Simulation summary

BaO (P4/nmm) | r2SCAN meta-GGA | formation energy -2.65 eV/atom [expt.: BaO (NaCl type, Fm-3m): formation enthalpy = -553.5 kJ/mol, or -2.868 eV/atom (298 K)]
MnCo$_{10}$B$_{3}$ (Fm$\bar{3}$m) | r2SCAN meta-GGA | formation energy -0.08 eV/atom
Rb2CaHfO4 (P2/c) | r2SCAN meta-GGA | formation energy -2.83 eV/atom
Ni3TeO6 (R3) | HSE06 hybrid DFT | formation energy -1.32 eV/atom [expt.: formation enthalpy = -1265 kJ/mol (powder, 298 K, transpiration vapour pressure)]